DFT results

Compound	Space group	Functional	Remark	Result	experimental value
NbTaV	P3m1	HSE06	-	calculated energy band gap 0.00 eV	-
Cd<sub>3</sub>HgSSeTe<sub>2</sub>	Amm2	Stillinger-Weber (force field)	-	transverse acoustic velocity v<sub>T</sub> in polycrystalline form 1.882 km s⁻¹; Debye characteristic temperature from elastic data 201.7 K	-
CdSn3Se4	P4/mmm	HSE03	-	lowest zone-center optical phonon frequency (negative if imaginary) -37.33 cm⁻¹	-
copper aluminum sulfide	P6<sub>3</sub>/mmc	PBEsol+D3(BJ)	-	volume per atom 17.6 A^3/atom	CuAlS2 (I-42d): volume = 18.57 Å³/atom (diffraction)
AlVO4	F-43m	HSE06	-	formation energy from the elements -2.74 eV/atom	-
CNiV	P-62m	PBEsol	-	C<sub>13</sub> 238.1 GPa; C<sub>33</sub> 425.1 GPa; C<sub>44</sub> 170.5 GPa; highest spin magnetic moment among all atomic sites 0.097 Bohr magnetons; Poisson's ratio (Voigt–Reuss–Hill average) 0.304; longitudinal sound velocity v<sub>l</sub> (polycrystalline) 8.144 km s⁻¹	-
Ti2NbNi	P4/mmm	HISS	doubtful: it relaxed to a cell whose proportions differ from the given one's by over 8%	electronic density of states near the Fermi level (within about 0.2 eV) 0.806 states/eV per atom; Fermi velocity averaged over the Fermi surface 3.993 10⁵ m/s	-
Rb2MoO2S2	C2/c	PBEsol	-	volume per atom 25.2 A^3/atom	-